Hf4Ag3PdCu4 (Fmm2) by r²SCAN -> volume per atom 16 A^3/atom
CaCuAuSn2 (P-1) by SevenNet-0 (machine-learned potential) -> volume per atom 23 A^3/atom
Ba2HfMoO6 (Fm-3m) by LDA -> volume per atom 13 A^3/atom
1T-HfS2 (P-3m1) by LDA -> volume per atom 21 A^3/atom
Ga3BN3P (Cm), P = 3 GPa by PBEsol -> volume per atom 12 A^3/atom
SiO2 (P6322), -2.4% uniaxial strain along [0001] by PET-OMat-S (machine-learned potential) -> volume per atom 16 A^3/atom; vs observed: unstrained SiO2 (P3221): volume = 12.57 Å³/atom (diffraction)
TaTiNbMo3 (Cm) by PET-MAD-S 1.6 (machine-learned potential) -> volume per atom 17 A^3/atom
ordered Cu4Sn0.5Ge0.5 (P422), uniaxial strain ∥ [110]: +1% by HSE06 -> volume per atom 15 A^3/atom
ordered Si0.5Sn0.5 (Pnnm) by SevenNet-0 (machine-learned potential) -> volume per atom 28 A^3/atom
MnNi6Zn (P4/mmm) by SevenNet-l3i5 (machine-learned potential) -> volume per atom 11 A^3/atom
CuBiW2O8 (P1), at 5 GPa by PET-MAD-S 1.6+D3(BJ) (machine-learned potential) -> volume per atom 12 A^3/atom; vs observed: CuBiW2O8 (P1) at ambient pressure: volume = 13.12 Å³/atom (diffraction)
Ag3AuHg2O8 (P-1) by HSE06 -> volume per atom 13 A^3/atom